Calculated properties

According to DFT (r2SCAN), Y$_{2}$Be$_{2}$GeO$_{7}$ (space group P$\bar{4}$2$_{1}$m) has an ε(0) of 12.1.
According to DFT (r2SCAN), GaAl7O12 (space group R-3) has an ε(0) of 10.4.
At the r2SCAN and r2SCAN+rVV10 level, BiTeCl (space group P6$_{3}$mc) shows an ε(0) of 24.1.
According to DFT (r2SCAN), lithium tantalum nitride (Li$_{4}$TaN$_{3}$) (space group Ibca) has an ε(0) of 10.0.
According to r2SCAN+U+rVV10 and HSE06, FeC$_{6}$O$_{4}$Cl$_{2}$·3H$_{2}$O (space group C2/c) has an ε(0) of 7.3.
According to DFT (r2SCAN), lithium barium niobium nitride (Li$_{3}$Ba$_{2}$NbN$_{4}$) (space group C2/c) has an ε(0) of 18.2.
According to DFT (r2SCAN), barium silver titanium sulfide (BaAg$_{2}$TiS$_{4}$) (space group I222) has an ε(0) of 15.1.
At the r2SCAN and r2SCAN+rVV10 level, Ba$_{2}$TeSe$_{5}$ (space group Cm) shows an ε(0) of 19.1.
According to r2SCAN+U and HSE06, low-temperature 2H-BaMnO$_{3}$ has an ε(0) of 23.4.
According to DFT (r2SCAN), β-ZnMoO$_{4}$ has an ε(0) of 19.8. Experiment gives ZnMoO4 (P-1) a static permittivity of 8.67 (ceramic, microwave frequency).
At the r2SCAN+U and HSE06 level, zirconium vanadium oxide (ZrV$_{3}$O$_{9}$) (space group Cc) shows an ε(0) of 14.9.
At the DFT (r2SCAN) level, Ba$_{2}$MoO$_{3}$F$_{4}$ (space group Cc) shows an ε(0) of 14.4.
At the r2SCAN+U and HSE06 level, cesium titanium fluoride (CsTiF$_{4}$) (space group P4/nmm) shows an ε(0) of 8.0.
At the r2SCAN+U and HSE06 level, magnesium manganese tin oxide (MgMn$_{2}$SnO$_{6}$) (space group R3) shows an ε(0) of 14.2.
At the DFT (r2SCAN) level, Li$_{3}$AlMo$_{2}$O$_{6}$(AsO$_{4}$)$_{2}$ (space group P$\bar{1}$) shows an ε(0) of 15.1.
At the DFT (r2SCAN) level, RbC$_{4}$O$_{2}$N$_{2}$H$_{3}$S (space group C2/m) shows an ε(0) of 5.5.
According to r2SCAN+U and HSE06, Mg4FeO5 (space group P-1) has an ε(0) of 10.9.
At the r2SCAN+U and HSE06 level, barium nickel iridium oxide (Ba$_{2}$NiIrO$_{6}$) (space group Fm$\bar{3}$m) shows an ε(0) of 18.6.
According to r2SCAN+U and HSE06, manganese scandium titanium oxide (MnSc$_{2}$TiO$_{6}$) (space group R3) has an ε(0) of 20.9.
According to DFT (r2SCAN), Cu$_{3}$TaTe$_{2}$S$_{2}$ (space group Cmm2) has an ε(0) of 7.5.
According to DFT (r2SCAN), MgSiO$_{3}$ (space group Pbcn) has an ε(0) of 6.6. Measurements on MgSiO3 (enstatite, Pbca) find a static permittivity of 8 (typical rounded value, at MHz to GHz).
According to DFT (r2SCAN), BaSi$_{2}$O$_{5}$ (space group Pnma) has an ε(0) of 7.7. Measurements on it find a static permittivity of 6.7 (polycrystal, 92% dense, Hakki-Coleman resonator).
According to DFT (r2SCAN), InGa2F9 (space group P321) has an ε(0) of 5.9.
At the r2SCAN and r2SCAN+rVV10 level, K$_{3}$AsS$_{3}$ (space group P2$_{1}$3) shows an ε(0) of 7.8.